## PdCoO₂ delafossite
PBEsol results
basal-plane resistivity due to electron-phonon scattering at 300 K: 2.960 μΩ·cm
c-axis ρe-ph at 300 K: 448.0 μΩ·cm
electron-phonon coupling constant λ: 0.053
electronic mean free path ℓ at 300 K: 48.20 nm
measured: resistivity 2.6 μΩ cm (delafossite, in the basal plane, 300 K, transport), resistivity 1070 μΩ cm (single crystal, along c, 300 K)

## ZrNiAgAl (P-3m1)
r²SCAN results
basal-plane resistivity due to electron-phonon scattering at 300 K: 27.95 μΩ·cm
c-axis ρe-ph at 300 K: 78.73 μΩ·cm
electron-phonon coupling constant λ: 0.340
electronic mean free path ℓ at 300 K: 5.905 nm

## Nb2Ga (I4/mmm)
PBEsol results
basal-plane resistivity due to electron-phonon scattering at 300 K: 63.45 μΩ·cm
c-axis ρe-ph at 300 K: 25.73 μΩ·cm
electron-phonon coupling constant λ: 0.585
electronic mean free path ℓ at 300 K: 2.567 nm

## dinickel silicide (P6̄2m, hexagonal)
PBEsol results
basal-plane resistivity due to electron-phonon scattering at 300 K: 15.16 μΩ·cm
c-axis ρe-ph at 300 K: 9.970 μΩ·cm
electron-phonon coupling constant λ: 0.198
electronic mean free path ℓ at 300 K: 12.82 nm
measured: Ni2Si (orthorhombic, Pnma): resistivity 25 μΩ cm (approximate)

## RhIr (P3̄m1, trigonal)
PBEsol results
basal-plane resistivity due to electron-phonon scattering at 300 K: 10.39 μΩ·cm
c-axis ρe-ph at 300 K: 6.837 μΩ·cm
electron-phonon coupling constant λ: 0.519
electronic mean free path ℓ at 300 K: 4.901 nm

## titanium(III) nitride (R3m, rhombohedral)
r²SCAN results
remark: doubtful
basal-plane resistivity due to electron-phonon scattering at 300 K: 42.86 μΩ·cm
c-axis ρe-ph at 300 K: 70.13 μΩ·cm
electron-phonon coupling constant λ: 0.192
electronic mean free path ℓ at 300 K: 9.131 nm
measured: TiN (Fm-3m): resistivity 21.7 μΩ cm (bulk); TiN (face-centred cubic, Fm-3m): resistivity 25 μΩ cm (298 K)

## YHfGe (P4/nmm)
r²SCAN results
basal-plane resistivity due to electron-phonon scattering at 300 K: 39.87 μΩ·cm
c-axis ρe-ph at 300 K: 143.7 μΩ·cm
electron-phonon coupling constant λ: 0.371
electronic mean free path ℓ at 300 K: 4.522 nm

## RuCoNiAl₃ (P4mm, tetragonal), -2% biaxial strain in the (001) plane
r²SCAN results
basal-plane resistivity due to electron-phonon scattering at 300 K: 8.501 μΩ·cm
c-axis ρe-ph at 300 K: 9.583 μΩ·cm
electron-phonon coupling constant λ: 0.150
electronic mean free path ℓ at 300 K: 24.50 nm

## MgPt₆Sn (P4/mmm, tetragonal), on the lattice of MgPt6Al
PBEsol results
basal-plane resistivity due to electron-phonon scattering at 300 K: 21.19 μΩ·cm
c-axis ρe-ph at 300 K: 21.16 μΩ·cm
electron-phonon coupling constant λ: 0.366
electronic mean free path ℓ at 300 K: 5.776 nm

## MgW₄AlC₂ (P6̄m2, hexagonal)
r²SCAN results
basal-plane resistivity due to electron-phonon scattering at 300 K: 28.33 μΩ·cm
c-axis ρe-ph at 300 K: 89.40 μΩ·cm
electron-phonon coupling constant λ: 0.743
electronic mean free path ℓ at 300 K: 3.287 nm

## NbW4 (I4/mmm)
r²SCAN results
basal-plane resistivity due to electron-phonon scattering at 300 K: 4.324 μΩ·cm
c-axis ρe-ph at 300 K: 5.305 μΩ·cm
electron-phonon coupling constant λ: 0.149
electronic mean free path ℓ at 300 K: 29.59 nm

## ZrAgCd₂ (P4/mmm, tetragonal), on the lattice of ZrAgIn2
PBEsol results
basal-plane resistivity due to electron-phonon scattering at 300 K: 45.00 μΩ·cm
c-axis ρe-ph at 300 K: 40.02 μΩ·cm
electron-phonon coupling constant λ: 0.685
electronic mean free path ℓ at 300 K: 2.683 nm

## L11 PdAg (R-3m)
r²SCAN results
basal-plane resistivity due to electron-phonon scattering at 300 K: 3.381 μΩ·cm
c-axis ρe-ph at 300 K: 2.193 μΩ·cm
electron-phonon coupling constant λ: 0.135
electronic mean free path ℓ at 300 K: 46.44 nm

## BaPd₂Cu₃ (P6/mmm, hexagonal), on the lattice of BaNi2Cu3
PBEsol results
basal-plane resistivity due to electron-phonon scattering at 300 K: 9.902 μΩ·cm
c-axis ρe-ph at 300 K: 10.97 μΩ·cm
electron-phonon coupling constant λ: 0.210
electronic mean free path ℓ at 300 K: 15.63 nm

## LaPtGe2Si (I4mm), on the lattice of LaNiGe2Si
PBEsol results
basal-plane resistivity due to electron-phonon scattering at 300 K: 14.62 μΩ·cm
c-axis ρe-ph at 300 K: 44.45 μΩ·cm
electron-phonon coupling constant λ: 0.347
electronic mean free path ℓ at 300 K: 10.05 nm

## CaCu2Ag2 (I4/mmm)
r²SCAN results
basal-plane resistivity due to electron-phonon scattering at 300 K: 7.457 μΩ·cm
c-axis ρe-ph at 300 K: 6.663 μΩ·cm
electron-phonon coupling constant λ: 0.205
electronic mean free path ℓ at 300 K: 20.39 nm

## Mg₇Zn (P6̄m2, hexagonal)
r²SCAN results
basal-plane resistivity due to electron-phonon scattering at 300 K: 8.402 μΩ·cm
c-axis ρe-ph at 300 K: 7.329 μΩ·cm
electron-phonon coupling constant λ: 0.298
electronic mean free path ℓ at 300 K: 16.82 nm

## TiP-type zirconium monoarsenide (P6₃/mmc, hexagonal), at 2.5 GPa
r²SCAN results
basal-plane resistivity due to electron-phonon scattering at 300 K: 29.65 μΩ·cm
c-axis ρe-ph at 300 K: 48.37 μΩ·cm
electron-phonon coupling constant λ: 0.237
electronic mean free path ℓ at 300 K: 8.295 nm
measured: ZrAs (P63/mmc) at ambient pressure: resistivity 393 μΩ cm (powder, 300 K, four-lead)

## Sc₃S₂ (R3̄m, rhombohedral), +2.4% uniaxial strain along [0001], other dimensions held
PBEsol results
basal-plane resistivity due to electron-phonon scattering at 300 K: 108.0 μΩ·cm
c-axis ρe-ph at 300 K: 70.65 μΩ·cm
electron-phonon coupling constant λ: 0.431
electronic mean free path ℓ at 300 K: 2.442 nm

## Au₃In (I4/mmm, tetragonal)
r²SCAN results
basal-plane resistivity due to electron-phonon scattering at 300 K: 11.41 μΩ·cm
c-axis ρe-ph at 300 K: 13.37 μΩ·cm
electron-phonon coupling constant λ: 0.639
electronic mean free path ℓ at 300 K: 8.259 nm

## SrMgCu₂Ga₂ (P3̄m1, trigonal), on the lattice of SrMgAu2Ga2
r²SCAN results
basal-plane resistivity due to electron-phonon scattering at 300 K: 11.97 μΩ·cm
c-axis ρe-ph at 300 K: 149.9 μΩ·cm
electron-phonon coupling constant λ: 0.417
electronic mean free path ℓ at 300 K: 9.212 nm

## V₂MoPd (P4/nmm, tetragonal)
r²SCAN results
basal-plane resistivity due to electron-phonon scattering at 300 K: 18.14 μΩ·cm
c-axis ρe-ph at 300 K: 37.95 μΩ·cm
electron-phonon coupling constant λ: 0.436
electronic mean free path ℓ at 300 K: 6.808 nm

## CaNi₂Al (R3̄m, rhombohedral), on the lattice of CaNi2Ga
r²SCAN results
basal-plane resistivity due to electron-phonon scattering at 300 K: 8.549 μΩ·cm
c-axis ρe-ph at 300 K: 48.00 μΩ·cm
electron-phonon coupling constant λ: 0.306
electronic mean free path ℓ at 300 K: 9.028 nm

## Zr₃BC₃ (P4/mmm, tetragonal)
r²SCAN results
basal-plane resistivity due to electron-phonon scattering at 300 K: 23.01 μΩ·cm
c-axis ρe-ph at 300 K: 37.74 μΩ·cm
electron-phonon coupling constant λ: 0.453
electronic mean free path ℓ at 300 K: 9.739 nm

## Li₂BaMg₂Ga₂ (R3̄m, rhombohedral)
r²SCAN results
basal-plane resistivity due to electron-phonon scattering at 300 K: 33.55 μΩ·cm
c-axis ρe-ph at 300 K: 108.5 μΩ·cm
electron-phonon coupling constant λ: 0.608
electronic mean free path ℓ at 300 K: 4.641 nm

## ScZrZn (P4/nmm, tetragonal), on the lattice of ScZrAl
r²SCAN results
basal-plane resistivity due to electron-phonon scattering at 300 K: 53.04 μΩ·cm
c-axis ρe-ph at 300 K: 116.1 μΩ·cm
electron-phonon coupling constant λ: 0.690
electronic mean free path ℓ at 300 K: 2.231 nm

## CaTiPt2Ge (I-4m2)
r²SCAN results
basal-plane resistivity due to electron-phonon scattering at 300 K: 46.53 μΩ·cm
c-axis ρe-ph at 300 K: 51.03 μΩ·cm
electron-phonon coupling constant λ: 0.470
electronic mean free path ℓ at 300 K: 3.488 nm

## YZnSi (I41md)
r²SCAN results
basal-plane resistivity due to electron-phonon scattering at 300 K: 27.08 μΩ·cm
c-axis ρe-ph at 300 K: 25.07 μΩ·cm
electron-phonon coupling constant λ: 0.383
electronic mean free path ℓ at 300 K: 6.766 nm

## Y3NiAl3Ge2 (P-62m)
r²SCAN results
basal-plane resistivity due to electron-phonon scattering at 300 K: 43.20 μΩ·cm
c-axis ρe-ph at 300 K: 58.23 μΩ·cm
electron-phonon coupling constant λ: 0.416
electronic mean free path ℓ at 300 K: 5.607 nm

## TiMoRu₃Co₃ (P4mm, tetragonal)
r²SCAN results
basal-plane resistivity due to electron-phonon scattering at 300 K: 29.13 μΩ·cm
c-axis ρe-ph at 300 K: 40.23 μΩ·cm
electron-phonon coupling constant λ: 0.639
electronic mean free path ℓ at 300 K: 3.215 nm

## zirconium sulfocarbide MAX phase
r²SCAN results
basal-plane resistivity due to electron-phonon scattering at 300 K: 13.21 μΩ·cm
c-axis ρe-ph at 300 K: 27.34 μΩ·cm
electron-phonon coupling constant λ: 0.158
electronic mean free path ℓ at 300 K: 19.70 nm
measured: resistivity 176 μΩ cm (211 MAX phase, hexagonal, ceramic, 99.2% dense, 293.15 K, four-probe)

## Ti₂S (P6₃/mmc, hexagonal)
PBEsol results
remark: doubtful
basal-plane resistivity due to electron-phonon scattering at 300 K: 85.51 μΩ·cm
c-axis ρe-ph at 300 K: 131.4 μΩ·cm
electron-phonon coupling constant λ: 0.308
electronic mean free path ℓ at 300 K: 2.917 nm
measured: Ti2S (Pnnm): resistivity 300 μΩ cm (293 K)